First-principles data

MACE-MPA-0 (machine-learned potential) predicts that ZrHfN2O in Cm (+1.5% isotropic strain within the (010) plane) has an energy relative to the unstrained cell of 6.129 meV/atom and a mean in-plane stress, positive in tension of 5.270 GPa.
PET-OMat-S (machine-learned potential) predicts that Mg2ZnO3 in P-3m1 (-1.5% uniaxial strain along [0001], other dimensions held) has an energy relative to the unstrained cell of 2.194 meV/atom and a uniaxial stress, positive in tension of -4.779 GPa.
PBE predicts that ZnSnTe2 in P4/mmm has a lattice constant a of 3.859 Å, a lattice constant c of 7.115 Å, a density of 6.886 g/cm³ and a mean distance to the nearest neighbour of 3.232 Å.
r2SCAN gives yttrium scandate in Pm-3m a theoretical smallest direct gap of 2.886 eV.
r2SCAN predicts that WTaC in P3m1 has a density of states within about 0.2 eV of the Fermi level of 0.319 states/eV per atom and a mean Fermi velocity of 6.947 10⁵ m/s.
LAK predicts that Heusler SnFe2Ti (+0.5% isotropic strain within the (001) plane) has an energy relative to the unstrained cell of 0.922 meV/atom and a mean in-plane stress, positive in tension of 2.133 GPa.
rVV10 gives ZrWSe2Te2 in P3m1 a density of 7.267 g/cm³, a mean distance to the nearest neighbour of 2.723 Å, a lattice constant a of 3.646 Å, a lattice constant c of 13.66 Å and a mean distance from the Zr site to its 6 nearest neighbours of 2.807 Å.
GW (G₀W₀@PBEsol) gives lithium indium oxide in P4/nmm (+1.5% equibiaxial strain in (001), other strain components zero) a theoretical smallest direct gap of 2.610 eV.
AM05 gives Nb2ZrHfO8 in C222 (remark: doubtful) a density of states within about 0.4 eV of the Fermi level of 0.508 states/eV per atom.
GFN1-xTB (tight binding) predicts that 3C-silicon carbide in F-43m has an energy relative to the R3m structure of -18.98 meV/atom.
PBEsol gives wurtzite aluminum nitride (uniaxial [0001] strain of -0.5%) a static dielectric constant of 8.6. Measurements on unstrained AlN (wurtzite, P63mc) find a static permittivity of 9.14 (quoted from earlier experiment).
r2SCAN+rVV10 predicts that iron(III) antimonate in F222 (+1.6% isotropic strain within the (100) plane) has a largest spin moment on one atom of 3.845 μB.
PBEsol predicts that TiTaO4 in Cmmm (on the lattice of TiVO4) has a mean distance to the nearest neighbour of 1.912 Å and a mean distance from the Ta site to its 6 nearest neighbours of 1.966 Å.
PBEsol predicts that Hf2PbBaO6 in Pmm2 has a shear modulus (Hill average) of 85.42 GPa, a Young's modulus (Hill average) of 217.7 GPa, a Poisson's ratio (Hill average) of 0.274, a longitudinal speed of sound in a polycrystal of 5.426 km/s and a transverse speed of sound in a polycrystal of 3.027 km/s.
HSE06 gives an ultrathin sheet of germanium monoselenide (uniaxially strained by +3% along a shortest lattice vector, transverse dimensions unchanged) a theoretical band gap of 1.39 eV.
PBE+D3(BJ) gives CuSnO2 in P4mm a formation energy of -0.79 eV per atom.